We ran GFN1-xTB (tight binding) on Ti8C5 (space group R-3m) (+3% biaxial strain in the (0001) plane) and found that its cell volume per atom is 12 A^3/atom.
Experiment gives FePt3 (Pm-3m) a volume of 14.42 Å³/atom (diffraction). When L12 FePt3 is calculated with DFT-PBE (remark: not the ground state), the cell volume per atom is 15 A^3/atom.
When O (space group P3221) is calculated with rev-vdW-DF2, the cell volume per atom is 12 A^3/atom.
We ran DFT-PBE on TiTa2NbC4 (space group Cm) (+3% biaxial strain in the (010) plane) and found that its cell volume per atom is 11 A^3/atom.